Crystal & Symmetry & Case & experimental value & Theory & Result \\
\hline
TiMoSi & Ima2 & Ta on the Mo site, x_Ta = 25% & - & r2SCAN & lattice constant a 4.957 Å; lattice constant b 6.056 Å; lattice constant c 5.996 Å; mean distance from the doped site to its 15 nearest neighbours 2.958 Å; change in volume per atom 1.445 % \\
Ti$_2$Ni$_2$Cu$_2$Al$_9$ & P3m1 & Co on the Ni site (next to 8 Al and 3 Ti), x_Co = 16.7% & - & PBEsol & lattice constant a 4.097 Å; lattice constant c 15.76 Å; mean distance from the doped site to its 11 nearest neighbours 2.592 Å; change in volume per atom -0.083 % \\
Sn$_3$S$_5$Se & P3m1 & I on the Se site, on 1 of 4 sublattice sites & - & PBE+D3(BJ) & lattice constant a 3.709 Å; lattice constant c 17.83 Å; mean distance from the doped site to its 3 nearest neighbours 3.027 Å; change in volume per atom 1.896 % \\
TiGeSi$_2$O$_8$ & Immm & F on the O site (next to 2 Si and 1 Ti), on 1 of 24 sublattice sites & - & r2SCAN & lattice constant a 5.651 Å; lattice constant b 6.055 Å; lattice constant c 6.249 Å; mean distance from the doped site to its 3 nearest neighbours 2.029 Å; change in volume per atom 0.775 % \\
B20 PtAl & P213 & Ga substituting for Al, 6.25% Ga & - & PBE & lattice constant a 4.919 Å; mean distance from the doped site to its 7 nearest neighbours 2.652 Å; change in volume per atom 0.157 % \\
BiTe & P-3m1 & Sb substituting for Bi (site 1 of 3), 1 in 18 & - & PBE+D3(BJ) & lattice constant a 4.412 Å; lattice constant c 23.89 Å; mean distance from the doped site to its 6 nearest neighbours 3.104 Å; change in volume per atom -0.401 % \\
ferroelectric LiNbO$_3$ & - & - & a = 5.149, c = 13.862 Å (ferroelectric rhombohedral, hexagonal setting, X-ray powder diffraction), density = 4.644 g/cm³ (single crystal, congruent composition) & PBE & lattice constant a 5.186 Å; lattice constant c 14.00 Å; density 4.517 g/cm³; mean distance to the nearest neighbour 1.924 Å; mean distance from Li to its 6 nearest neighbours 2.173 Å \\
HfZrSi2O8 & Cm & V substituting for Si (site 1 of 2), 1 in 6 & - & PBEsol & lattice constant a 12.22 Å; lattice constant b 3.764 Å; lattice constant c 6.467 Å; mean distance from the doped site to its 6 nearest neighbours 1.941 Å; change in volume per atom 1.798 % \\